Computed values

With DFT-HSE06, we obtain for CsLi3TaNb3S12 (R-3) an energy of formation of -0.99 eV per atom. Calculations on RuAl8 (I4/mmm) with DFT-PBEsol yield an energy of formation of -0.16 eV per atom. Calculations on InAl3P2As2 (Cm) with PET-MAD-S 1.6 (machine-learned potential) yield an energy of formation of -0.59 eV per atom. Calculations on SnPb4S4Se (No. 44) with PET-OMat-S (machine-learned potential) yield an energy of formation of -0.52 eV per atom. With PET-OMAD-S+D3(BJ) (machine-learned potential), we obtain for Al4PAsSb2 (P3m1) an energy of formation of -0.18 eV per atom. With MACE-MPA-0 (machine-learned potential), we obtain for NiIrY2 (No. 225) an energy of formation of -0.62 eV per atom. Calculations on RbKCs2TeSe5 (No. 8) with PET-OMAD-S (machine-learned potential) yield an energy of formation of -0.82 eV per atom. With MACE-MPA-0 (machine-learned potential), we obtain for ZrInSn (Cmcm) an energy of formation of -0.34 eV per atom. Calculations on IrTiSc (No. 189) with DFT-r2SCAN yield an energy of formation of -0.82 eV per atom. Calculations on a sheet of zirconium tritelluride (ZrTe3) (No. 11) (1 ML) with HSE06+D3(BJ) (remark: doubtful: it includes the strain energy of another functional's geometry) yield an energy of formation of -0.71 eV per atom. With r2SCAN+D3(BJ)-ATM, we obtain for copper germanium selenide (Cu2GeSe3) (No. 9) an energy of formation of -0.28 eV per atom. Measurements on it find a formation enthalpy of -170 kJ/mol, or -0.3 eV per atom (at 298 K, by electromotive force measurements). With OFR2, we obtain for Ga3AlRu4Mn4Nb4 (No. 215) (remark: doubtful: it includes the strain energy of another functional's geometry) an energy of formation of -0.33 eV per atom.